DFT results

According to DFT-r2SCAN, orthorhombic CaMgC$_3$ [Pmn2$_1$] has a density of 2.287 g/cm³, a mean distance to the nearest neighbour of 1.708 Å, a lattice constant a of 3.943 Å, a lattice constant b of 5.733 Å, a lattice constant c of 6.453 Å and a mean distance from Mg to its 5 nearest neighbours of 2.416 Å.
According to DFT-r2SCAN, orthorhombic InGaSb$_2$P$_4$ [Amm2] has a density of 5.274 g/cm³, a mean distance to the nearest neighbour of 2.521 Å, a lattice constant a of 5.330 Å, a lattice constant b of 7.860 Å, a lattice constant c of 8.297 Å and a mean distance from Sb to its 4 nearest neighbours of 2.635 Å.
At the r²SCAN+rVV10 level, monoclinic ZrSnS$_2$Se$_2$ [Pm] shows a density of 4.818 g/cm³, a mean distance to the nearest neighbour of 2.586 Å, a lattice constant a of 6.085 Å, a lattice constant b of 3.726 Å, a lattice constant c of 6.569 Å and a β of the conventional cell of 91.19 °.
According to DFT-r2SCAN, tetragonal MgNi$_2$Ga [P4/mmm] has a density of 6.978 g/cm³, a mean distance to the nearest neighbour of 2.550 Å, a lattice constant a of 3.949 Å and a mean distance from the Ni site to its 12 nearest neighbours of 2.631 Å.
According to DFT-r2SCAN, hexagonal LiSnAs [P6$_3$mc] has a density of 4.835 g/cm³, a mean distance to the nearest neighbour of 2.830 Å, a lattice constant a of 4.957 Å, a lattice constant c of 6.474 Å and a mean distance from the Sn site to its 7 nearest neighbours of 3.011 Å.
According to DFT-r2SCAN, monoclinic Al$_3$GaO$_6$ [Pc] has a density of 4.781 g/cm³, a mean distance to the nearest neighbour of 1.872 Å, a lattice constant a of 4.845 Å, a lattice constant b of 4.978 Å, a lattice constant c of 8.585 Å and a β of the conventional cell of 124.2 °.
At the DFT-r2SCAN level, orthorhombic In$_2$Ga$_3$AsP$_4$ [Imm2] shows a density of 4.635 g/cm³, a mean distance to the nearest neighbour of 2.424 Å, a lattice constant a of 3.996 Å, a lattice constant b of 4.007 Å, a lattice constant c of 28.54 Å and a mean distance from the P site to its 4 nearest neighbours of 2.445 Å.
At the DFT-r2SCAN level, MoNi2 [Cmcm] shows a density of 9.819 g/cm³, a mean distance to the nearest neighbour of 2.513 Å, a lattice constant a of 2.572 Å, a lattice constant b of 13.50 Å, a lattice constant c of 4.157 Å and a mean distance from the Ni site to its 12 nearest neighbours of 2.572 Å.
At the DFT-PBEsol level, trigonal Sr$_3$Ag$_2$Cu$_2$P$_4$ [P$\bar{3}$m1] shows a density of 5.296 g/cm³, a mean distance to the nearest neighbour of 2.544 Å, a lattice constant a of 4.166 Å, a lattice constant c of 15.22 Å and a mean distance from the Cu site to its 4 nearest neighbours of 2.415 Å.
According to DFT-r2SCAN, orthorhombic HfVC [Pmn2$_1$] has a density of 9.940 g/cm³, a mean distance to the nearest neighbour of 2.103 Å, a lattice constant a of 3.116 Å, a lattice constant b of 5.191 Å, a lattice constant c of 4.988 Å and a mean distance from the V site to its 3 nearest neighbours of 2.034 Å.
At the DFT-r2SCAN level, orthorhombic Ti$_6$Mn$_3$TlSn$_2$ [Cmmm] shows a density of 7.575 g/cm³, a mean distance to the nearest neighbour of 2.663 Å, a lattice constant a of 4.252 Å, a lattice constant b of 12.76 Å, a lattice constant c of 7.223 Å and a mean distance from the Sn site to its 12 nearest neighbours of 3.042 Å.
According to DFT-r2SCAN, hexagonal RbZnP [P$\bar{6}$m2] has a density of 3.857 g/cm³, a mean distance to the nearest neighbour of 2.768 Å, a lattice constant a of 4.076 Å, a lattice constant c of 5.440 Å and a mean distance from the P site to its 3 nearest neighbours of 2.353 Å.
At the DFT-r2SCAN level, CaAu2O4 [I41/a] shows a density of 9.091 g/cm³, a mean distance to the nearest neighbour of 2.072 Å, a lattice constant a of 6.011 Å, a lattice constant c of 10.07 Å and a mean distance from the Ca site to its 8 nearest neighbours of 2.502 Å. Measurements on it find a = 5.987, c = 10.043 Å (single crystal, single-crystal structure refinement).
According to r²SCAN+D3(BJ), trigonal K$_3$Ga$_3$S$_3$Te$_2$Se [P31m] has a density of 3.704 g/cm³, a mean distance to the nearest neighbour of 2.796 Å, a lattice constant a of 6.227 Å, a lattice constant c of 10.10 Å and a mean distance from the K site to its 4 nearest neighbours of 3.328 Å.
At the DFT-r2SCAN level, tetragonal Ba$_4$CaS$_5$ [I4/mmm] shows a density of 3.965 g/cm³, a mean distance to the nearest neighbour of 3.047 Å, a lattice constant a of 4.473 Å, a lattice constant c of 31.38 Å and a mean distance from the S site to its 6 nearest neighbours of 3.155 Å.
According to HSE06+D3, hexagonal elemental nitrogen [P6$_3$/mmc] has a density of 1.074 g/cm³ and a mean distance to the nearest neighbour of 1.102 Å. Experimentally, N (P63/mmc) has a density of 0.995 g/cm³ (β, hexagonal, X-ray).
According to DFT-r2SCAN, rhombohedral NaZr$_2$SbTe$_2$ [R$\bar{3}$m] has a density of 5.891 g/cm³, a mean distance to the nearest neighbour of 2.966 Å, a lattice constant a of 4.168 Å, a lattice constant c of 32.74 Å and a mean distance from the Sb site to its 6 nearest neighbours of 2.872 Å.
According to DFT-r2SCAN, PbCl2-type calcium difluoride has a density of 3.504 g/cm³, a mean distance to the nearest neighbour of 2.317 Å, a lattice constant a of 5.937 Å, a lattice constant b of 3.564 Å, a lattice constant c of 6.995 Å and a shortest distance from Ca to another atom of 2.291 Å. In the lab, it shows a = 6.018, b = 3.614, c = 7.023 Å (single crystal, single-crystal X-ray diffraction, on the paper's own axes). In the lab, CaF2 (cubic, Fm-3m) shows a density of 3.18 g/cm³ (293 K).
According to DFT-r2SCAN, tetragonal Mo$_5$Nb$_3$ [P4/mmm] has a density of 9.581 g/cm³, a mean distance to the nearest neighbour of 2.749 Å, a lattice constant a of 3.197 Å, a lattice constant c of 12.86 Å and a mean distance from the Mo site to its 8 nearest neighbours of 2.764 Å.
According to DFT-PBEsol, orthorhombic CaEu$_2$La$_3$Zn$_3$In$_3$ [Imm2] has a density of 6.625 g/cm³, a mean distance to the nearest neighbour of 3.249 Å, a lattice constant a of 5.349 Å, a lattice constant b of 16.09 Å, a lattice constant c of 7.581 Å and a mean distance from Ca to its 8 nearest neighbours of 3.234 Å.
According to DFT-r2SCAN, Ti2Mo [I4/mmm] has a density of 6.454 g/cm³, a mean distance to the nearest neighbour of 2.692 Å, a lattice constant a of 3.213 Å, a lattice constant c of 9.556 Å and a mean distance from the Ti site to its 14 nearest neighbours of 2.976 Å.
At the DFT-HSE06 level, Mg2Hg4SeS5 [Cm] shows a density of 5.945 g/cm³, a mean distance to the nearest neighbour of 2.498 Å, a lattice constant a of 7.202 Å, a lattice constant b of 12.44 Å, a lattice constant c of 6.798 Å and a β of the conventional cell of 90.06 °.
According to DFT-r2SCAN, monoclinic Rb$_2$Cd$_2$SnTe$_4$ [C2/m] has a density of 5.124 g/cm³, a mean distance to the nearest neighbour of 3.067 Å, a lattice constant a of 17.25 Å, a lattice constant b of 4.661 Å, a lattice constant c of 8.753 Å and a β of the conventional cell of 109.3 °.
According to DFT-r2SCAN, hexagonal TaAuAl [P$\bar{6}$2m] has a density of 13.32 g/cm³, a mean distance to the nearest neighbour of 2.714 Å, a lattice constant a of 7.569 Å, a lattice constant c of 3.051 Å and a mean distance from the Au site to its 11 nearest neighbours of 2.822 Å.
According to DFT-r2SCAN, orthorhombic SrYPtGa [Amm2] has a density of 7.005 g/cm³, a mean distance to the nearest neighbour of 2.830 Å, a lattice constant a of 4.007 Å, a lattice constant b of 4.111 Å, a lattice constant c of 12.70 Å and a mean distance from the Sr site to its 7 nearest neighbours of 3.339 Å.
At the DFT-r2SCAN level, fluorite-type CoSi2 [Fm-3m] (+2% biaxial strain in the (110) plane) shows a density of 4.988 g/cm³, a mean distance to the nearest neighbour of 2.308 Å, a shortest distance from Si to its first shell of neighbours of 2.308 Å, a longest distance from Si to its first shell of neighbours of 2.328 Å and a strain normal to the (110) plane of -1.869 %. In experiments on unstrained CoSi2 (cubic, Fm-3m), the density is 4.9 g/cm³ (298 K).
At the DFT-r2SCAN level, tetragonal Na$_2$AlGaS$_4$ [I$\bar{4}$] shows a density of 2.487 g/cm³, a mean distance to the nearest neighbour of 2.389 Å, a lattice constant a of 6.306 Å, a lattice constant c of 9.100 Å and a mean distance from the Al site to its 4 nearest neighbours of 2.255 Å.
According to DFT-r2SCAN, rhombohedral cadmium tin nitride [R$\bar{3}$m] has a density of 8.456 g/cm³, a mean distance to the nearest neighbour of 2.283 Å, a lattice constant a of 3.255 Å, a lattice constant c of 16.64 Å and a mean distance from the Sn site to its 6 nearest neighbours of 2.225 Å.
At the DFT-r2SCAN level, tetragonal Lu$_4$CNO$_2$ [I4/mmm] shows a density of 11.80 g/cm³, a mean distance to the nearest neighbour of 2.360 Å, a lattice constant a of 4.752 Å, a lattice constant c of 9.443 Å and a mean distance from the Lu site to its 6 nearest neighbours of 2.371 Å.
According to DFT-r2SCAN, orthorhombic Zr$_2$TiVAs$_2$ [Immm] has a density of 6.958 g/cm³, a mean distance to the nearest neighbour of 2.677 Å, a mean distance from Ti to its 8 nearest neighbours of 2.654 Å and a mean distance from V to its 8 nearest neighbours of 2.646 Å.
According to DFT-r2SCAN, Cu2SnO3 [Imm2] has a density of 6.275 g/cm³, a mean distance to the nearest neighbour of 1.973 Å, a lattice constant a of 3.399 Å, a lattice constant b of 11.10 Å, a lattice constant c of 4.123 Å and a mean distance from the O site to its 4 nearest neighbours of 2.095 Å.
According to DFT-r2SCAN, rhombohedral InAlPSb [R3m] has a density of 4.476 g/cm³, a mean distance to the nearest neighbour of 2.564 Å, a lattice constant a of 4.230 Å, a lattice constant c of 21.16 Å and a mean distance from the In site to its 4 nearest neighbours of 2.682 Å.